Simulation summary

lithium aluminum tetrafluoride (LiAlF₄) [P4̄3m, No. 215] | HSE06@PBE | calculated direct band gap 9.669 eV
InGaS2, sheet, on the lattice of InGaSe2 | DFT (LDA) | calculated direct band gap 1.349 eV
In₂AlP₂As [P3m1, No. 156], pressure: 1 GPa | HSE06@PBE | calculated direct band gap 1.611 eV
MoWO6 [P4mm], -0.8% biaxial strain in the (001) plane | DFT-PBE | calculated direct band gap 0.179 eV
Bi₂OSe₂, free-standing 2D crystal | DFT-PBE | calculated direct band gap 1.107 eV
scheelite SrWO4 [I41/a] | DFT (LDA) | calculated direct band gap 4.347 eV
In2GaAl3N6 [P3m1], at 2.5 GPa | HSE06@PBE | calculated direct band gap 2.153 eV
La₂YAlO₆ [P6̄m2, No. 187], fixed La₂ScAlO₆ cell | DFT (LDA) | calculated direct band gap 3.654 eV
SiSn [F4̄3m, No. 216] | hybrid DFT (HSE06) | calculated direct band gap 1.431 eV
germanium oxide (GeO₂) [I4₁/amd, No. 141] | hybrid DFT (HSE06) | calculated direct band gap 4.398 eV [lab value: GeO2 (rutile, P42/mnm): band gap = 4.68 eV (10 K, optical absorption)]
WSTe [P3̄m1, No. 164] | PBE0 | calculated direct band gap 2.781 eV
LuAlN₂ [I4₁/amd, No. 141], fixed YAlN₂ cell | HSE06@PBE | calculated direct band gap 2.436 eV